First-principles data

* potassium manganese sulfide (K₂MnS₂) [Ibam, No. 72]: PBEsol length of lattice vector a 6.795 angstrom, cell length b 12.54 angstrom, c-axis length 6.177 angstrom [measured: a = 6.932, b = 12.636, c = 6.179 Å (diffraction, on the paper's own axes)]
* yavapaiite-type BaGeP₂O₈, F-on-O substitution (4-fold site), 1 out of 24: PBEsol (remark: doubtful) substitutional energy 2.00 eV
* indium arsenide (InAs) [P3m1, No. 156], neutral In vacancy, cell size N_atoms = 36: HSE06+D3(BJ) (remark: doubtful) total magnetization of the cell 1 μB
* Al5P2As3 [R3m]: r2SCAN length of lattice vector a 3.955 angstrom, c-axis length 48.45 angstrom
* vanadium tungsten molybdenum silicide (VWMoSi₆) [Fmm2, No. 42], (100) surface plane, 4.5 Å thin film: PBE electronic density of states near the Fermi level (within about 0.2 eV) 0.660 states/eV per atom
* (112̄0)-oriented ordered ZnS₀.₅Se₀.₅ surface [P3m1, No. 156], 5.8 Å thin film: PBEsol mean NN distance 2.301 angstrom, film thickness (nucleus to nucleus) 4.304 angstrom, min. internuclear distance 2.240 angstrom
* Ti₂TaRuAl₈ intermetallic [Amm2, No. 38]: PBE length of lattice vector a 7.796 angstrom, cell length b 3.984 angstrom, c-axis length 12.13 angstrom
* tantalum titanium silicide (TaTi₃Si₄) [Pmmm, No. 47]: r2SCAN electronic density of states near the Fermi level (within about 0.4 eV) 0.545 states/eV per atom
* vanadium molybdenum nitride (VMo₃N₄) [P3̄m1, No. 164], neutral B at an interstitial site, cell size N_atoms = 32: r2SCAN largest displacement magnitude among host-lattice atoms 0.190 angstrom
* (100)-oriented ordered W₀.₅Mo₀.₅Si₂ surface [Cmmm, No. 65], 4.6 Å thin film: PBEsol electronic density of states near the Fermi level (within about 0.2 eV) 0.704 states/eV per atom
* fcc Ir, neutral C at an interstitial site, 27-atom supercell, elemental reference states: PBEsol formation enthalpy 2.67 eV
* (110)-oriented β-CoAl surface, 4.0 Å thin film: RPBE WF 4.62 eV